First-principles data

- ZrTa3Al2C2 (P3m1), (11-20) surface, 6.2 Å film: MACE-MPA-0 (machine-learned potential) surface energy per unit area 2.38 J/m²
- Heusler TiPd2Al (Fm-3m): optB86b-vdW (remark: doubtful: it includes the strain energy of another functional's geometry) ΔH_f -0.76 eV/atom
- (11-20) RbTlI2 surface (R3m), film thickness 14.7 Å: HSE06 ⟨d_NN⟩ 3.458 angstrom, slab thickness between the outermost nuclei 12.52 angstrom, minimum distance between any two atoms 3.337 angstrom
- Ni12In2AlGa (I4/mmm): GGA-PBEsol cell volume per atom 11.7 Å³/atom
- (10-11) BaSi2 surface (P6/mmm), film thickness 14.5 Å: r²SCAN (remark: doubtful: the reference from which the result counts may be unsound) surface energy per unit area 0.36 J/m²
- (10-10) wurtzite CdTe surface (P6_3mc), film thickness 11.9 Å: GGA-PBEsol calculated smallest direct gap 1.248 eV; vs measured: CdTe (P63mc): band gap 1.47 eV (film, UV-Vis absorption)
- (11-20) CoCuSn2 surface (P-6m2), film thickness 10.0 Å: GGA-PBEsol density of states within about 0.2 eV of the Fermi energy 0.777 states/eV per atom, spin polarisation of the electronic states near the Fermi level -10.01 %, max. atomic spin moment m_s 0.982 μ_B
- chalcopyrite ZnSiP2 (I-42d): PET-OMAD-S (machine-learned potential) B_0 90 GPa; vs measured: bulk modulus 97.5 GPa (powder)